DFT results

## Mg2C3 (C2/m)
DD-RSH-CAM results
calculated largest spacing between adjacent energy levels near the Fermi level: 2.611 eV
calculated HOMO-LUMO gap: 2.611 eV

## InGa4P4Sb (No. 44), (100) surface, 7.9 Å thick film
DFT (r2SCAN) results
electron affinity (EA): 3.91 eV

## CaY2Pd (No. 123), yttrium-site scandium (Sc_Y), 1/16 substitution
DFT (PBEsol) results
DOS within ~0.4 eV of E_F: 1.172 states/eV per atom

## La2IrAgZn (No. 2), neutral zinc-on-lanthanum antisite (Zn_La) (3-fold site), 30-atom supercell
rev-vdW-DF2 results
DOS within ~0.4 eV of E_F: 0.635 states/eV per atom

## MgSc2SnN4 (No. 25), neutral scandium vacancy (V_Sc) (site 2 of 2), 32-atom supercell
DFT (r2SCAN) results
total spin moment per cell: 2.904 μ_B
largest single-site spin moment (m_max): 0.656 μ_B

## Co4PdNi (No. 38), (010) surface, 5.1 Å thick film
PET-OMat-S (machine-learned potential) results
E_surf: 2.14 J m-2

## stillwellite-type BaBPO5
hybrid DFT (HSE06) results
cell length a: 7.134 Å
lattice constant c: 6.991 Å
experiment: a = 7.109, c = 6.989 Å (diffraction)

## Co3GaC (No. 221)
DFT (PBEsol) results
DOS within ~0.4 eV of E_F: 0.762 states/eV per atom

## CdZn2Te3 (Cmc21)
PET-OMat-S (machine-learned potential) results
compression modulus: 40 GPa

## MgY2O4 (No. 74), yttrium-site hafnium (Hf_Y) (6-fold site), 1/8 substitution
DFT (PBEsol) results
calculated largest spacing between adjacent energy levels near the Fermi level: 3.475 eV
calculated HOMO-LUMO gap: 0.000 eV

## ScRuC2 (No. 129)
r²SCAN+rVV10 results
mean atomic volume: 11.6 Å³ per atom

## W3Cr2 (No. 123)
HSEsol results
DOS within ~0.2 eV of E_F: 0.325 states/eV per atom

## Sn3Ge5C2 (No. 44), (010) surface, 7.7 Å thick film
hybrid DFT (HSE06) results
WF: 4.40 eV

## TaNb4Ga3 (I4/mcm), (101) surface, 4.5 Å film
DFT (PBEsol) results
remark: doubtful: the average over energy may be far from the value at the Fermi level itself, and can even change the other way
DOS within ~0.2 eV of E_F: 0.732 states/eV per atom

## YAuSi (No. 187), (11-20) surface, 4.3 Å thick film
DFT (PBEsol) results
WF: 4.05 eV

## Rh2CuAl (No. 225), (110) surface, 10.4 Å thick film
WC results
WF: 4.96 eV